DFT results

We ran r2SCAN+SOC on trigonal AsAlNSb in P3m1, No. 156 and found that its computed band gap is 0.0 eV.
We ran optB88-vdW on TiAs in Fm-3m (-4.5% biaxial strain in the (001) plane) and found that its lowest Γ-point phonon frequency excluding acoustic modes (imaginary reported as negative) is 219.4 1/cm.
We ran PET-OMat-S (machine-learned potential) on In5Bi in R-3m (remark: doubtful: it relaxed to a cell whose proportions differ from the given one's by over 8%) and found that its mean atomic volume is 33 Å^3/atom.
When Na3OCl in Pm-3m (on the lattice of Na3OBr) is calculated with PBE+D3, the computed band gap is 2.0 eV.
We ran PBE+D3(BJ) on hexagonal TiNbS<sub>2</sub>Se<sub>2</sub> in P-6m2, No. 187 (at 1.5 GPa) and found that its mean atomic volume is 19 Å^3/atom.
When rutile titania in P4<sub>2</sub>/mnm, No. 136 (-1.5% biaxial strain in the (001) plane) is calculated with DFT-PBE (remark: doubtful), the effective mass of electrons is 0.88 m_0. In experiments on unstrained TiO2 (anatase, I41/amd), the electron mass is 1 m_e (single crystal).
We ran AM05 on orthorhombic TiVO<sub>4</sub> (titanium vanadium oxide) in Imm2, No. 44 and found that its net magnetic moment μ is 0.2 μB per atom.
When Ga4PAsSb2 in I-4 is calculated with DFT (LDA) (remark: doubtful), the ε<sub>∞</sub> (isotropic average) is 16.85 and the long-wavelength index of refraction (isotropic average) is 4.105.
We ran optB88-vdW on hexagonal InBN<sub>2</sub> in P-6m2, No. 187 and found that its mean atomic volume is 12 Å^3/atom.
When orthorhombic Co-Fe-Al compound Co<sub>2</sub>FeAl in Cmmm, No. 65 (Cmmm order with 67% unlike pairs) is calculated with DFT (LDA), the net magnetic moment μ is 1.2 μB per atom. Experimentally, Co2FeAl (Fm-3m) has a saturation moment per atom of 1.317 μB.
We ran DFT-r2SCAN on hexagonal TaNbC<sub>2</sub> (tantalum niobium carbide) in P-6, No. 174 and found that its mean atomic volume is 12 Å^3/atom.
We ran AM05 on Sn2SiGeO8 in Pmmm (+1% biaxial strain in the (001) plane) and found that its computed minimum direct energy gap is 0.310 eV.
We ran DFT-PBEsol on HfZr3O8 in I-42m (+1.5% biaxial strain in the (110) plane, other dimensions held) and found that its mean nearest-neighbor separation is 2.067 Å, its shortest center-to-vertex distance in the Zr coordination polyhedron is 2.066 Å and its longest Zr bond length in the first coordination shell is 2.084 Å.
We ran SevenNet-0 (machine-learned potential) on tetragonal CaCuSe<sub>2</sub> (calcium copper selenide) in P4/mmm, No. 123 and found that its enthalpy of formation is -0.9 eV/atom.
When B2 NiMn in Pm-3m is calculated with DFT-r2SCAN, the enthalpy of formation is -0.3 eV/atom.
We ran DFT-PBEsol on tetragonal Ni-Cu-Al compound Ni<sub>3</sub>Cu<sub>2</sub>Al<sub>5</sub> in P4/mmm, No. 123 (remark: doubtful: the k-mesh, or the interpolation on it, may be too coarse) and found that its DOS near E<sub>F</sub> (about ±0.2 eV) is 0.264 states/eV per atom.